Computed values

Q: What does PBE0@PBE give for triclinic Al7 As3 P1 Sb3 [P1, No. 1]?
A: The calculated smallest direct gap is 2.922 eV.

Task: estimate the PBEsol+D3 result for a nanosheet of Bi1 Sb1 Te3 (biaxial strain ε∥ = +0.8%).
Answer: energy relative to the unstrained cell 0.824 meV/atom and mean in-plane stress, positive in tension 0.624 N/m

Q: What does GFN1-xTB (tight binding) give for TiO2-II [Pbcn, No. 60] (-1.5% strain applied along the [001] axis)?
A: The calculated band gap is 2.05 eV.
In the lab, TiO2 (Pbcn) shows a band gap of 3.18 eV (powder, nanostructure, valence-loss EELS and UV-VIS diffuse reflectance).

Task: estimate the PET-OMat-S (machine-learned potential) result for Gd2NiAlO6 [P4/mmm] (at 4.5 GPa).
Answer: volume 10.4 Å³ per atom